Computed values

We ran DFT-PBE on the (0001) face of hcp Cu (film thickness 6.4 Å) and found that its work function is 4.79 eV. When Cu (Fm-3m) is measured, the work function is 4.4 eV (solid, thermionic emission).

We ran DFT-r2SCAN on the (11-20) face of L11 PdPt (film thickness 8.4 Å) and found that its work function is 5.08 eV.

When a 2D sheet of 4Ha-NbSe2 (2L) is calculated with LDA+SOC, the work function is 5.87 eV. As measured, NbSe2 (P63/mmc) has a work function of 5.9 eV.

We ran PBE+rVV10L on the (110) face of InAu [P4/mmm] (film thickness 8.0 Å) and found that its work function is 4.47 eV.

When the (100) surface of SnSb [P4/mmm] (9.3 Å film) is calculated with DFT-PBE, the work function is 4.11 eV.

When a 2D sheet of BO2N [Pmm2] (3L) is calculated with DFT (LDA) (remark: doubtful), the work function is 7.78 eV.

When the (10-10) face of Sn3CuAu2 [P-3m1] (film thickness 7.4 Å) is calculated with DFT-r2SCAN, the work function is 4.31 eV.

When the (100) face of NiRhAs [P4/nmm] (film thickness 8.9 Å) is calculated with DFT-r2SCAN, the work function is 4.92 eV.